First-principles data

Crystal, Space group, Case, Method, Remark, Result, lab value
orthorhombic InAlSc4N6, #65, -, WC, doubtful, mh* (harmonic average over directions) 0.364 m_e, -
monoclinic ordered GaTe0.25Se0.75, #8, -, PBE+D3(BJ), -, volume 25.9 Å^3/atom, -
rucklidgeite (PbBi2Te4), R-3m, "sheet, 2 layers", HSE06, -, calculated band-gap energy 0.95 eV, "PbBi2Te4 (R-3m): band gap 0.23 eV (an indirect gap, at 17 K, by angle-resolved photoemission, on a single crystal)"
monoclinic YNbO4 (yttrium orthoniobate), #4, "La substitutional on Y, sublattice concentration 1/4", PBEsol, -, substitution energy E_sub 0.64 eV, -